Calculated properties

DFT (LDA) predicts that 3R-WS2 (R3m) has a volume of 17.1 Å³/atom. Measurements on it find a volume of 17.74 Å³/atom (diffraction).
DFT-PBE predicts that rhombohedral MoNbCN (R3m) (at 6 GPa) has a volume of 10.7 Å³/atom.